First-principles data

- zinc-blende Si0.5Ge0.5, ε_[111] = +1%, uniaxial: GFN1-xTB (tight binding) volume 23.3 Å³/atom
- cubic rhenium trioxide, ε_[001] = -1%, uniaxial: LDA volume 12.6 Å³/atom [lab value: unstrained ReO3 (Pm-3m): volume 13.02 Å³/atom (diffraction)]
- Sr2InTaO6 in C2/m, +3% biaxial strain in the (100) plane: PET-OMat-S+D3(BJ) (machine-learned potential) volume 14.1 Å³/atom [lab value: unstrained Sr2InTaO6 (C2/m): volume 13.61 Å³/atom (diffraction)]
- nickel tungstate in P2/c, (100) in-plane biaxial strain of -2%: PET-OMat-S (machine-learned potential) volume 11.0 Å³/atom [lab value: unstrained NiWO4 (P2/c): volume 10.65 Å³/atom (diffraction)]
- WAs in I41md: LDA volume 15.7 Å³/atom
- indium phosphide, ε_[110] = -2.25%, uniaxial: Vashishta (force field) volume 25.0 Å³/atom [lab value: unstrained InP (F-43m): volume 25.27 Å³/atom (diffraction)]
- AlGa2SbAs2 in P3m1, (10-10) in-plane biaxial strain of +1%: PBEsol volume 25.0 Å³/atom
- GaAlO3 in Cm, (001) in-plane biaxial strain of +0.75%: SevenNet-l3i5 (machine-learned potential) volume 10.4 Å³/atom
- Rb3MnNiO4 in Cmcm: PBE+U volume 19.0 Å³/atom
- ordered AlAs0.5Sb0.5 in Cm, ordering with Cm symmetry, 44% of pairs unlike: PBEsol volume 26.0 Å³/atom
- K2TaNbS6 in P4/mmm: LDA volume 21.8 Å³/atom
- Pb6C5Ge in Cm: PET-OMat-S (machine-learned potential) volume 21.2 Å³/atom
- wurtzite zinc sulfide in P6_3mc: RPBE+U volume 20.2 Å³/atom [lab value: volume 19.81 Å³/atom (diffraction)]
- NbW3Se8 in P-6m2, (0001) in-plane biaxial strain of +3%: r²SCAN+rVV10 volume 22.0 Å³/atom
- Zr2Ir in I4/mcm, +1% biaxial strain in the (001) plane: PBEsol volume 19.9 Å³/atom
- hexagonal WC in P-6m2, -1% biaxial strain in the (0001) plane: PET-OMat-S (machine-learned potential) volume 10.4 Å³/atom [lab value: unstrained WC (P-6m2): volume 10.32 Å³/atom (diffraction)]